Simulation summary

* ordered Cd₀.₂₅Zn₀.₇₅Se [Cm], Cu incorporated on the Cd sublattice (Cu(Cd)), 1 out of 4: HSE06 (remark: doubtful) calculated widest DOS gap near the Fermi level EF 1.853 eV, total spin magnetic moment of the cell 0.000 μB, highest spin moment of any atom 0.000 μB [observed: Cd0.25Zn0.75Se (alloy, F-43m): band gap = 2.46 eV (film, 15 K, photoluminescence)]
* Sb₆SeTe₈ [C2/m]: PET-OMat-S+D3(BJ) (machine-learned potential) softest optical mode frequency at q = 0 (negative if unstable) 38.02 cm^-1
* Rb₄HCl₃ [Cmmm]: r2SCAN cell parameter a 9.213 Å, lattice constant b 13.01 Å, lattice constant c 4.601 Å
* Ti₂TaSn [P4₂/mmc], Hf incorporated on the Ti sublattice (Hf(Ti)), 1 out of 16: r2SCAN energy of substitution 0.18 eV
* ZrTiTe₃(010) surface [P2₁/m], film thickness 5.7 Å: LDA work function φ 4.78 eV
* PtSe [P4₂/m]: TASK calculated energy gap 0.43 eV
* BaV₂CoO₈(112̄0) surface [P3̄], film thickness 7.7 Å: r2SCAN magnetization M 0.19 μ_B/atom
* WMoSn [I4/mmm], neutral missing Sn atom (v(Sn)), 30-atom supercell, elemental reference states: PET-OMat-S (machine-learned potential) ΔEf 1.75 eV
* epsilon-FeSi-type NiSi, Sn incorporated on the Si sublattice (Sn(Si)), doped with 12.5% tin: r2SCAN cell parameter a 4.552 Å, mean dopant-site bond length (CN = 7) 2.565 Å, volumetric strain based on volume per atom 5.938 %
* BaMgAuGa₂(100) surface [Imm2], film thickness 8.9 Å: r2SCAN work function φ 3.45 eV
* Hf3Zr3GaBi2 [P-62m], (10-10) surface, 13.2 Å film: PBEsol average DOS within approximately ±0.2 eV of the Fermi level 0.964 states/eV per atom
* SbPbF₇ [P1̄], In incorporated on the Pb sublattice (In(Pb)), 1 out of 4: DD-r²SCANH calculated gap between the highest occupied and lowest unoccupied levels 4.089 eV, total spin magnetic moment of the cell 1 μB, highest spin moment of any atom 0.583 μB